Formula	Space group	Case	Functional	Remark	Result	observed
HfS$_3$ (hafnium trisulfide)	P2$_1$/m, no. 11	Ir on the Hf site, with 12.5% iridium	DD-PBE0	-	theoretical maximum gap around the Fermi energy 1.097 eV; theoretical ε(lowest unoccupied) − ε(highest occupied) 0.564 eV; net magnetic moment of the simulation cell (spin only) 1 μB; largest local magnetic moment (spin contribution) 0.321 μB	undoped HfS3 (monoclinic P2_1/m, P21/m): band gap 2.45 eV (single crystal, UV-VIS absorption)
InGa$_5$Se$_5$S	Cm, no. 8	-	DFT-LDA	-	electron effective mass m* 0.11 m₀	-
Mg$_2$Ga$_5$	I4/mmm, no. 139	In on the Mg site, 1/12 substitution	AM05	doubtful: it includes the strain energy of another functional's geometry	substitution energy 0.74 eV	-
Cs$_3$RbF$_8$	Immm, no. 71	-	HISS+SOC	-	volume 20.6 A^3/atom	-
Hf$_2$ZrN	Pnna, no. 52	(110) surface plane, 9.4 Å slab	GGA-PBEsol	-	surface energy σ 2.26 J m⁻²	-
InAlP2	Pmm2	neutral In vacancy (site 3 of 3), 24-atom cell, from the pure elements	MACE-MPA-0 (machine-learned potential)	-	energy of formation 3.96 eV	-
FeCo$_2$Ga	Fm$\bar{3}$m, no. 225	Ni on the Co site, 1/16 substitution	r²SCAN	-	N(E) within ~0.4 eV of E$_F$ 0.371 states/eV per atom; DOS spin polarization near E$_F$ -5.61 %; net magnetic moment of the simulation cell (spin only) 41.5 μB; largest local magnetic moment (spin contribution) 2.995 μB	-
Ti$_4$SnBiN$_2$	P$\bar{6}$m2, no. 187	(11$\bar{2}$0) surface plane, 8.0 Å slab	DFT-LDA	-	N(E) within ~0.2 eV of E$_F$ 0.676 states/eV per atom	-
CaLa3Pt2	Pmc21	(110) surface, 8.6 Å film	SG4	doubtful: it includes the strain energy of another functional's geometry	surface energy σ 0.92 J m⁻²	-
RbHgF$_2$Br	P2$_1$/m, no. 11	(110) surface plane, 7.8 Å slab	HSE	doubtful: it includes the strain energy of another functional's geometry	surface energy σ 0.09 J m⁻²	-
RbHS (rubidium hydrosulfide)	R3m, no. 160	(11$\bar{2}$0) surface plane, 10.3 Å slab	HSE12s	-	theoretical minimum direct band gap 3.925 eV	-
1T-niobium diselenide	-	Zr on the Nb site, with 25% zirconium	r²SCAN	-	N(E) within ~0.4 eV of E$_F$ 0.528 states/eV per atom	-